Calculated properties

We ran DFT-PBE on GaP (remark: without LO-TO splitting) and found that its highest phonon wavenumber at q = 0 (without LO–TO splitting) is 343 cm⁻¹. Measurements on it find a highest zone-centre phonon of 364.8 cm⁻¹ (far-infrared ellipsometry). We ran DFT-PBEsol on Si2N2O [Cmc21] (-3% biaxial strain in the (001) plane) (remark: without LO-TO splitting) and found that its highest phonon wavenumber at q = 0 (without LO–TO splitting) is 1077 cm⁻¹. When ZrTi3O8 [Cmmm] (+4.5% shear strain between [100] and [010]) is calculated with rigid-ion Morse (force field) (remark: without LO-TO splitting), the highest phonon wavenumber at q = 0 (without LO–TO splitting) is 918 cm⁻¹. When rock-salt SrSe [Fm-3m] is calculated with DFT-PBE (remark: without LO-TO splitting), the highest phonon wavenumber at q = 0 (without LO–TO splitting) is 130 cm⁻¹. In the lab, SrSe (Fm-3m) shows a zone-centre TO phonon of 141 cm⁻¹. When In2Ga3PAs4 [R3m] is calculated with PET-MAD-S 1.6+D3(BJ) (machine-learned potential) (remark: without LO-TO splitting), the highest phonon wavenumber at q = 0 (without LO–TO splitting) is 358 cm⁻¹. When ZnO [P4_2/mmc] is calculated with SevenNet-0 (machine-learned potential) (remark: without LO-TO splitting), the highest phonon wavenumber at q = 0 (without LO–TO splitting) is 556 cm⁻¹. Experimentally, ZnO (P63mc) has a highest zone-centre phonon of 552 cm⁻¹ (the silent B1 mode, at 10 K, by inelastic neutron scattering, on a single crystal). We ran GFN1-xTB (tight binding) on TaSi5C6 [P3m1] (remark: without LO-TO splitting) and found that its highest phonon wavenumber at q = 0 (without LO–TO splitting) is 813 cm⁻¹. We ran DFT (LDA) on TiAg [P4/nmm] (remark: without LO-TO splitting) and found that its highest phonon wavenumber at q = 0 (without LO–TO splitting) is 297 cm⁻¹. When rock-salt ZrN [Fm-3m] (+2.25% uniaxial strain along [001]) is calculated with DFT-PBEsol (remark: without LO-TO splitting), the highest phonon wavenumber at q = 0 (without LO–TO splitting) is 508 cm⁻¹. When Zn4Se3Te [Cm] is calculated with DFT-PBE (remark: without LO-TO splitting), the highest phonon wavenumber at q = 0 (without LO–TO splitting) is 208 cm⁻¹. We ran MACE-MPA-0 (machine-learned potential) on InN (-1.2% (11-20) biaxial strain) (remark: without LO-TO splitting) and found that its highest phonon wavenumber at q = 0 (without LO–TO splitting) is 557 cm⁻¹. Experimentally, InN (F-43m) has a highest zone-centre phonon of 457 cm⁻¹ (film, Raman scattering). When a 2D slab of ZrSnS4 (in-plane uniaxial ε = +0.8%, ⊥ shortest lattice translation) is calculated with rev-vdW-DF2 (remark: without LO-TO splitting), the highest phonon wavenumber at q = 0 (without LO–TO splitting) is 337 cm⁻¹. When NaCl-type AlAs is calculated with PET-MAD-S 1.6 (machine-learned potential) (remark: without LO-TO splitting), the highest phonon wavenumber at q = 0 (without LO–TO splitting) is 194 cm⁻¹. In the lab, AlAs (zinc blende, F-43m) shows a highest zone-centre phonon of 363 cm⁻¹ (Raman). When wurtzite MgTe (from an initial WZ structure) is calculated with DFT-PBE (remark: without LO-TO splitting), the highest phonon wavenumber at q = 0 (without LO–TO splitting) is 255 cm⁻¹. When GaAlAsSb [R3m] (+1% biaxial strain in the (0001) plane) is calculated with PET-MAD-S 1.6+D3(BJ) (machine-learned potential) (remark: without LO-TO splitting), the highest phonon wavenumber at q = 0 (without LO–TO splitting) is 333 cm⁻¹. When rock-salt SnTe [Fm-3m] (-1.5% biaxial strain in the (001) plane) is calculated with DFT-PBEsol (remark: without LO-TO splitting), the highest phonon wavenumber at q = 0 (without LO–TO splitting) is 53 cm⁻¹. In the lab, unstrained SnTe (rock salt, Fm-3m) shows a zone-centre TO phonon of 3.2 meV (4 K). When GeSi5 [Pmma] (P = 1.5 GPa) is calculated with DFT-r2SCAN (remark: without LO-TO splitting), the highest phonon wavenumber at q = 0 (without LO–TO splitting) is 516 cm⁻¹. When Li2MgIn [Fm-3m] is calculated with DFT-PBEsol (remark: without LO-TO splitting), the highest phonon wavenumber at q = 0 (without LO–TO splitting) is 348 cm⁻¹. We ran PBE+D3(BJ) on LiOH [P4/nmm] (-1% biaxial strain in the (001) plane) (remark: without LO-TO splitting) and found that its highest phonon wavenumber at q = 0 (without LO–TO splitting) is 3785 cm⁻¹. Experimentally, unstrained LiOH (P4/nmm) has a highest zone-centre phonon of 3678 cm⁻¹ (powder, infrared absorption). When Al5P2As3 [R3m] is calculated with rev-vdW-DF2 (remark: without LO-TO splitting), the highest phonon wavenumber at q = 0 (without LO–TO splitting) is 441 cm⁻¹. When Cd5Se4Te [Imm2] is calculated with optB88-vdW (remark: without LO-TO splitting), the highest phonon wavenumber at q = 0 (without LO–TO splitting) is 186 cm⁻¹. We ran PET-OMat-S (machine-learned potential) on a sheet of CdS (remark: without LO-TO splitting) and found that its highest phonon wavenumber at q = 0 (without LO–TO splitting) is 213 cm⁻¹. When MoWO6 [P4/mmm] (+1.5% (001) biaxial strain) is calculated with DFT-r2SCAN (remark: without LO-TO splitting), the highest phonon wavenumber at q = 0 (without LO–TO splitting) is 937 cm⁻¹. When CuPt-ordered GaAlAs2 (ε = +3.6% along [0001], all other strain components zero) is calculated with DFT-PBEsol (remark: without LO-TO splitting), the highest phonon wavenumber at q = 0 (without LO–TO splitting) is 342 cm⁻¹. We ran DFT-PBE on In2Si2O7 [C2/m] (remark: without LO-TO splitting) and found that its highest phonon wavenumber at q = 0 (without LO–TO splitting) is 1102 cm⁻¹. When In2Si2O7 (C2/m) is measured, the highest zone-centre phonon is 1175 cm⁻¹ (infrared spectroscopy). When SiO2 [P6422] (+4.5% biaxial strain in the (0001) plane, other dimensions held) is calculated with PET-OMat-S (machine-learned potential) (remark: without LO-TO splitting), the highest phonon wavenumber at q = 0 (without LO–TO splitting) is 1054 cm⁻¹. Measurements on unstrained SiO2 (rutile (stishovite), P42/mnm) find a highest zone-centre phonon of 967 cm⁻¹ (Raman scattering). We ran SevenNet-0 (machine-learned potential) on In6P5As [C222] (remark: without LO-TO splitting) and found that its highest phonon wavenumber at q = 0 (without LO–TO splitting) is 321 cm⁻¹. We ran SevenNet-l3i5 (machine-learned potential) on Li2VNbS6 [R3] (remark: without LO-TO splitting) and found that its highest phonon wavenumber at q = 0 (without LO–TO splitting) is 450 cm⁻¹. We ran Stillinger-Weber (force field) on ZnTe [F-43m] (remark: without LO-TO splitting) and found that its highest phonon wavenumber at q = 0 (without LO–TO splitting) is 280 cm⁻¹. When it is measured, the highest zone-centre phonon is 176.8 cm⁻¹ (inelastic neutron scattering at room temperature). We ran DFT-PBE on AuGaGeSe4 [I-4] (remark: without LO-TO splitting) and found that its highest phonon wavenumber at q = 0 (without LO–TO splitting) is 257 cm⁻¹. We ran GFN1-xTB (tight binding) on wurtzite GaAs [P6_3mc] (+0.75% uniaxial strain parallel to [0001]) (remark: without LO-TO splitting) and found that its highest phonon wavenumber at q = 0 (without LO–TO splitting) is 215 cm⁻¹. When GaAs (P63mc) is measured, the highest zone-centre phonon is 267 cm⁻¹ (nanostructure, Raman scattering at room temperature). We ran DFT-r2SCAN on a 2D slab of CaH2O2 (under an in-plane biaxial strain of +3%) (remark: without LO-TO splitting) and found that its highest phonon wavenumber at q = 0 (without LO–TO splitting) is 3860 cm⁻¹.